crystal & symmetry & case & theory & remark & result & expt. \\
\hline
Kr & Im-3m & at 3 GPa & HSE06+BSE & - & binding energy of the first direct exciton 1.081 eV; spectral position of the lowest-energy bright exciton 7.835 eV; refractive index n at 589 nm with electron-hole interaction 1.655 & Kr (fcc, Fm-3m) at ambient pressure: exciton binding energy 1.53 eV (Wannier series Rydberg from n>1 states; n=1 exciton deviates, exciton series spectra); Kr (solid, Fm-3m) at ambient pressure: refractive index 1.367 (at 589 nm, 67 K) \\
AuPb4P2 & C2/m & - & PBEsol & - & theoretical energy gap 0.00 eV & - \\
LaCa6 intermetallic & R-3, rhombohedral & - & PBEsol & - & volume per atom 39.2 Å^3/atom & - \\
ruthenium cadmium phosphide Ru6Cd5P & Immm, orthorhombic & pressure: 20 GPa & rev-vdW-DF2 & - & DOS near EF (about ±0.4 eV) 1.068 states/eV per atom; maximum spin magnetic moment on a single atom 0.000 μ_B & - \\
zinc rhodium cobalt carbide ZnRhCo2C & P4/mmm, tetragonal & - & PBEsol & - & net magnetic moment μ 0.20 μB/atom & - \\
C6Cl2N2S4 & P21/c, monoclinic & - & r²SCAN+D3(BJ) & - & volume per atom 16.6 Å^3/atom & volume 16.90 Å³/atom (293 K, diffraction) \\
CrFe5Ga2 intermetallic & I4/mmm, tetragonal & - & r2SCAN & doubtful: it relaxed to a cell whose proportions differ from the given one's by over 8% & enthalpy of formation 0.06 eV atom⁻¹ & - \\
gallium arsenide GaAs & P63/mmc, hexagonal & fixed AlAs cell & BLYP & - & DOS near EF (about ±0.2 eV) 0.465 states/eV per atom; average Fermi velocity 7.766 10⁵ m/s & - \\
zirconium iridium cobalt silicide Zr2IrCo3Si4 & P-4m2, tetragonal & - & r2SCAN & - & ρ_calc 7.953 g cm⁻³; mean nearest-neighbour distance 2.375 Å; unit-cell parameter a 3.867 Å; cell parameter along the c axis 9.269 Å; Co-site bond distance averaged over the first neighbor shell 2.262 Å & - \\
La2OsRu2Ni intermetallic & C2/m, monoclinic & - & PBEsol & - & theoretical energy gap 0.00 eV & - \\
Hf4SnS9Se & P3m1 & - & HSE06+D3 & - & theoretical energy gap 1.24 eV & - \\
DyCu2Pb & Fm-3m & - & MACE-MPA-0 (machine-learned potential) & - & enthalpy of formation -0.20 eV atom⁻¹ & - \\
palladium lead sulfide PdPbS4 & P2/m, monoclinic & - & PET-OMAD-S (machine-learned potential) & doubtful: it includes the strain energy of another functional's geometry & enthalpy of formation -0.14 eV atom⁻¹ & - \\
strontium bismuth oxide SrBi2O6 & P-31m, trigonal & pressure: 2.5 GPa & HSE06 & - & (V − V0)/V0 -3.090 % & - \\
barium gallium silicide Ba4Ga3Si & Pmm2, orthorhombic & - & PBEsol & - & enthalpy of formation -0.40 eV atom⁻¹ & - \\
Fe5CoPd2Ni2 & P4/mmm & +2% biaxial strain in the (001) plane & r2SCAN & - & DOS near EF (about ±0.2 eV) 0.704 states/eV per atom; degree of spin polarisation around EF -63.77 %; maximum spin magnetic moment on a single atom 3.304 μ_B; E_strain 4.197 meV per atom; avg. in-plane stress (+ = tension) 2.942 GPa & - \\
AgAlOSe & P4/nmm, tetragonal & - & r²SCAN+rVV10 & - & theoretical energy gap 0.00 eV & - \\
sodium terbium selenide NaTbSe2 & R-3m, rhombohedral & +3% (11-20) biaxial strain & MACE-MPA-0 (machine-learned potential) & - & volume per atom 27.7 Å^3/atom & - \\
silver tin selenide AgSn2Se3 & Immm, orthorhombic & - & r2SCAN & - & DOS near EF (about ±0.2 eV) 0.336 states/eV per atom & - \\
Ti2Ni6B & Fm-3m & - & MACE-MPA-0 (machine-learned potential) & - & lowest q = 0 optical phonon frequency ν_opt (minus sign if imaginary) 99.99 1/cm & - \\
CF3I & Cmce, orthorhombic & - & rVV10 & doubtful: this method may have relaxed the cell to another structure than the given one; without LO-TO splitting & ω_max(Γ) 1088 1/cm & - \\
Lu2Cu2SrPbTe6 & Amm2, orthorhombic & - & AM05 & - & volume per atom 27.6 Å^3/atom & - \\
YCoIn5 intermetallic & P4/mmm, tetragonal & [001] axis strained uniaxially by +2.4% & r2SCAN & - & average Poisson strain -0.612 % & - \\
Y2SnGeO7 & Cm, monoclinic & - & HSE06 & - & ρ_calc 4.872 g cm⁻³; mean nearest-neighbour distance 1.898 Å; unit-cell parameter a 6.851 Å; unit-cell parameter b 9.353 Å; cell parameter along the c axis 5.223 Å; cell angle beta (conventional cell) 101.5 ° & - \\
potassium scandium thallium bromide K2ScTlBr6 & R3, rhombohedral & - & HSE06 & - & theoretical smallest direct gap 4.218 eV & - \\
NbSnS4 & Pmmn & - & rev-vdW-DF2 & - & enthalpy of formation -0.63 eV atom⁻¹ & - \\
KAg2AsCl6 & R3, rhombohedral & fixed KAg2SbCl6 cell & HSE06 & - & theoretical smallest direct gap 4.057 eV & - \\
GeSb2S2Te2 & Pmm2, orthorhombic & - & r2SCAN & - & theoretical energy gap 0.00 eV & - \\
cadmium zirconium oxide CdZrO3 & Pnma, orthorhombic & - & PBEsol & - & enthalpy of formation -2.50 eV atom⁻¹ & - \\
In2Ga3P4Sb & Cm, monoclinic & [010] axis strained uniaxially by +2.4% & PBEsol & - & CBM effective mass 0.06 mₑ & - \\
TiCo2PtAl2 intermetallic & Amm2, orthorhombic & fixed TiCo2NiAl2 cell & MS-B86bl & - & net magnetic moment μ 0.31 μB/atom & - \\
Co4Pd3Ni3 intermetallic & P3m1, trigonal & uniaxial [11-20] strain of +2%, laterally clamped & HSE06 & - & net magnetic moment μ 1.23 μB/atom & - \\